{"formula": "SnI2", "sg": "P-3m1", "xc": "HSE06+D3", "theoretical minimum direct energy gap [eV]": 2.18, "theoretical band gap with SOC [eV]": 1.98, "calculated density [g/cc]": 5.33, "decomposition energy (negative if stable) [meV per atom]": -193, "expt.": "SnI2 (C2/m): band gap 2.4 eV; SnI2 (layered 2H-PbI2 type (1T) monolayer, P-3m1): band gap 2.9 eV (monolayer, film, scanning tunnelling spectroscopy); SnI2 (monoclinic, C2/m): density 5.28 g/cm³"}
{"formula": "HgCd7Te8(110) surface", "sg": "F-43m", "xc": "r²SCAN+rVV10", "electron affinity (semilocal DFT) [eV]": 4.47, "ionization potential (semilocal DFT) [eV]": 5.42}
{"formula": "Yb4SiTe2", "sg": "I-42d", "xc": "r2SCAN", "G-modulus [GPa]": 29, "Young modulus [GPa]": 71}
{"formula": "YPuN2", "sg": "R-3m", "xc": "r2SCAN", "E_f [eV/atom]": -1.8}
{"formula": "Ca9CdO10", "sg": "Cmmm", "case": "gap: HSE06, wavelength: 589, thickness: 500", "xc": "r²SCAN with independent particles and HSE06's gap", "polarization-dependent absorption edge shift [eV]": 0.00, "α(589 nm) [per μm]": 0.00, "theoretical maximum solar cell efficiency for a film 500 nm thick [%]": 0.0, "ε_∞ (IPA)": 3.49, "Abbe number (ν_d)": 35.1}
{"formula": "Th5AgIn2(301) surface", "sg": "I4/mcm", "xc": "r2SCAN", "γ_surf [J m⁻²]": 1.1}
{"formula": "CdRh2Se4", "sg": "Fd-3m", "xc": "r²SCAN+rVV10", "G-modulus [GPa]": 30, "Young modulus [GPa]": 82}
{"formula": "Sc8HfB12N2F", "sg": "P-3m1", "xc": "r2SCAN", "E_f [eV/atom]": -1.3}
{"formula": "Ti(CN2)2", "sg": "Pbcn", "xc": "r²SCAN+rVV10", "G-modulus [GPa]": 24, "Young modulus [GPa]": 63}
{"formula": "Li4ScCr3Si4O16", "sg": "P2", "xc": "r²SCAN+U", "total magnetic moment per atom [μB/atom]": 0.0}
{"formula": "CoTeSe", "sg": "Pbca", "xc": "r2SCAN", "total magnetic moment per atom [μB/atom]": 0.3}
{"formula": "Mg2Ni2Ta2O9", "sg": "P-3c1", "xc": "r²SCANh", "E_f [eV/atom]": -2.7}
{"formula": "BiGeTaO6", "sg": "P312", "xc": "r2SCAN", "G-modulus [GPa]": 70, "Young modulus [GPa]": 182}
{"formula": "Sm2OS2", "sg": "P21/c", "xc": "HSE06", "remark": "4f levels left out", "theoretical minimum direct energy gap [eV]": 3.50}
{"formula": "HfZr2N4", "sg": "Cmcm", "xc": "HSE06", "theoretical energy gap [eV]": 0.7}
{"formula": "Ag7RhC32N24", "sg": "P1", "xc": "r²SCAN+D4", "total magnetic moment per atom [μB/atom]": 0.0}
{"formula": "Li3Ta6W2Ir8Al5Sn3", "sg": "R3m", "xc": "r2SCAN", "E_f [eV/atom]": -0.6}
{"formula": "Ta3C2As2(0001) surface", "sg": "R-3m", "xc": "r2SCAN", "γ_surf [J m⁻²]": 0.4}
{"formula": "Ni2Ge(0001) surface", "sg": "P63/mmc", "case": "no spin", "xc": "r2SCAN", "E_vac − E_F [eV]": 4.4}
{"formula": "Zr5N6", "sg": "C2/m", "xc": "HSE06", "theoretical energy gap [eV]": 0.0}
{"formula": "Cs2Ti6O6N3", "sg": "P21/c", "xc": "r2SCAN", "E_f [eV/atom]": -2.5}
{"formula": "CsSc3Zr2N6", "sg": "P-3m1", "xc": "r2SCAN", "calculated density [g/cc]": 5.49, "decomposition energy (negative if stable) [meV per atom]": 31, "crystal binding energy relative to isolated atoms [eV/atom]": 6.19}
{"formula": "NiSn(10-10) surface", "sg": "P63/mmc", "case": "slab: large", "xc": "RPBE", "adsorption energy of atomic carbon at the GGA-RPBE level [eV]": 3.39, "*CH3 adsorption energy ΔE from RPBE [eV]": 0.74, "RPBE adsorption energy difference ΔE_C − ΔE_CH3 [eV]": 2.65}
{"formula": "Mn4FeB5", "sg": "Pnma", "xc": "r2SCAN", "G-modulus [GPa]": 193, "Young modulus [GPa]": 462}
{"formula": "MnRh2Ga2Al2", "sg": "R-3m", "xc": "r2SCAN", "B_0 [GPa]": 151}
{"formula": "CuBe3AlO5(10-11) surface", "sg": "R3m", "xc": "r2SCAN", "remark": "may be polar", "γ_surf [J m⁻²]": 1.5}
{"formula": "ThCr2Si2-type LaIr2Si2", "xc": "r²SCAN+rVV10", "V/N [Å³ per atom]": 17, "expt.": "volume 17.18 Å³/atom (diffraction)"}
{"formula": "HoPt(111) surface", "sg": "Cmcm", "xc": "r2SCAN", "E_vac − E_F [eV]": 3.5}
{"formula": "NiB", "sg": "Cmcm", "case": "(111) surface, slab: large", "xc": "the study of adsorption in BEEF-vdW (on RPBE's structures)", "BEEF-vdW error estimate for E_ads(H) [eV]": 0.09, "BEEF-vdW error estimate for E_ads(Cl) [eV]": 0.11, "BEEF-vdW ensemble standard deviation of E_ads(H) − E_ads(Cl) [eV]": 0.07}
{"formula": "BaGa2Si2Se8", "sg": "P422", "xc": "r²SCAN+rVV10", "calculated density [g/cc]": 4.27, "decomposition energy (negative if stable) [meV per atom]": 44, "crystal binding energy relative to isolated atoms [eV/atom]": 3.92}
{"formula": "La2GaN2", "sg": "P21/m", "xc": "r2SCAN", "V/N [Å³ per atom]": 18}
{"formula": "ScAlO3", "sg": "R3c", "xc": "HSE06", "theoretical minimum direct energy gap [eV]": 6.84, "calculated density [g/cc]": 4.09, "decomposition energy (negative if stable) [meV per atom]": 58, "expt.": "ScAlO3 (perovskite, Pnma): density 4.28 g/cm³"}